Calculated properties

crystal	space group	system	theory	remark	mean electron effective mass [electron masses]	experimental value
K2TeCl6 (potassium hexachlorotellurate)	P21/c	-	LDA	-	1.00	-
NbRb3O8	I-42m	(100) biaxial strain, ε∥ = -1.5%, ε⊥ = 0	revTPSS	-	2.21	-
ZrHfY2O7	Cm	cell parameters taken from Y2HfGeO7	PBEsol	-	0.50	-
P2Se5 (phosphorus pentaselenide)	Fdd2	biaxial ε∥ = +1.2%, (100) plane	PBE+rVV10L	-	0.52	-
Sn2YKO6	P4/mmm	-	LDA	-	0.22	-
WSnO5	Pm	biaxial ε∥ = +0.5%, (001) plane	PBEsol	doubtful	0.47	-
Sn2RbN3O12	R-3	-	MS2	-	0.68	-
La2GaScO6	R-3	-	LDA	-	2.12	-
tausonite (strontium titanate)	-	biaxial ε∥ = -1%, (001) plane	PBE	-	0.57	SrTiO3 (Pm-3m): electron mass = 1.8 mₑ (roughly, a density-of-states mass, at light doping, below 9 K, from the electronic specific heat, on Nb-doped single crystals)
CO2 (carbon dioxide)	P6222	P = 9 GPa	AM05	doubtful	1.12	-
ordered MgGe0.5Si0.5O3	R3	-	LDA	-	0.41	-
MgSn3O4	Amm2	-	LDA	-	0.31	-
ZnCl2 (zinc chloride)	-	two-dimensional crystal	PBE	-	0.44	-
SnZrSr2O6	P4/mbm	-	LAK	-	0.39	-
NbBiSr2O6	Pmm2	-	MS2	-	1.84	-
YAl5N6	P-3m1	-	rSCAN	-	0.57	-
NaI	Fm-3m	-	TPSS	-	0.28	-
ferroelectric lithium tantalate	-	(0001) biaxial strain, ε∥ = +2.4%, ε⊥ = 0	PBE	-	1.02	-
AlGa5N6	R3	-	PBEsol	-	0.20	-
NaCrO2 (sodium chromite)	C2/m	under uniaxial strain of +3% in the [001] direction	r2SCAN	-	1.15	-
ZnMgAsF	P3m1	-	r2SCAN+SOC	-	0.24	-
ordered In0.5GaAl0.5O3	R3	under uniaxial strain of +0.5% in the [1-100] direction	PBEsol	-	0.24	-
ordered Hf0.5Zr0.5GeO4	C222	cell parameters taken from HfZrTi2O8	PBE	-	0.55	-
defect chalcopyrite mercury thiogallate	I-4	-	PBEsol	-	0.18	-